Computed values

Zn4MgSe3Te2 [R3m] by SevenNet-l3i5 (machine-learned potential) (remark: without LO-TO splitting) => highest zone-center phonon 269 cm⁻¹
Fe3TiB4 [Pm] by MACE-MPA-0 (machine-learned potential) (remark: without LO-TO splitting) => highest zone-center phonon 727 cm⁻¹
Ni3Pd3FeMn [Pmm2] by PET-OMat-S (machine-learned potential) (remark: without LO-TO splitting) => highest zone-center phonon 243 cm⁻¹
CuBiSeO [P4/nmm], under an applied pressure of 4 GPa by LDA (remark: without LO-TO splitting) => highest zone-center phonon 457 cm⁻¹
CaGa2P2 [P63/mmc], at 2 GPa by PET-OMAD-S (machine-learned potential) (remark: without LO-TO splitting) => highest zone-center phonon 316 cm⁻¹
Ta2SiGe [Pmm2], uniaxially strained by +1% along [010] by PET-OMAD-S (machine-learned potential) (remark: without LO-TO splitting) => highest zone-center phonon 377 cm⁻¹
Ga5ScN6 [P3m1] by PET-OMAD-S+D3(BJ) (machine-learned potential) (remark: without LO-TO splitting) => highest zone-center phonon 727 cm⁻¹
Ru2PtNi [P3m1] by PBE (remark: without LO-TO splitting) => highest zone-center phonon 273 cm⁻¹
Cu2Br3 [R-3c] by PET-OMat-S (machine-learned potential) (remark: without LO-TO splitting) => highest zone-center phonon 167 cm⁻¹
AlScYN3 [P3m1], uniaxially strained by -1.2% along [1-100] by LDA (remark: without LO-TO splitting) => highest zone-center phonon 677 cm⁻¹
MoNbN2 [P-6m2] by MACE-MPA-0 (machine-learned potential) (remark: without LO-TO splitting) => highest zone-center phonon 550 cm⁻¹
NbWO4 [Cmmm] by PET-OMAD-S (machine-learned potential) (remark: without LO-TO splitting) => highest zone-center phonon 709 cm⁻¹
Ni2Au [I4/mmm] by EAM (force field) (remark: without LO-TO splitting) => highest zone-center phonon 221 cm⁻¹
KRbSn2I6 [P4/mmm] by PBE+D3(BJ) (remark: without LO-TO splitting) => highest zone-center phonon 121 cm⁻¹
zincblende gallium mononitride, biaxial ε∥ = -1.2%, (110) plane by Tersoff (force field) (remark: without LO-TO splitting) => highest zone-center phonon 808 cm⁻¹; vs experimental value: unstrained GaN (F-43m): highest zone-centre phonon 552 cm⁻¹
Al8LaCa [Cmmm] by PET-OMat-S (machine-learned potential) (remark: without LO-TO splitting) => highest zone-center phonon 380 cm⁻¹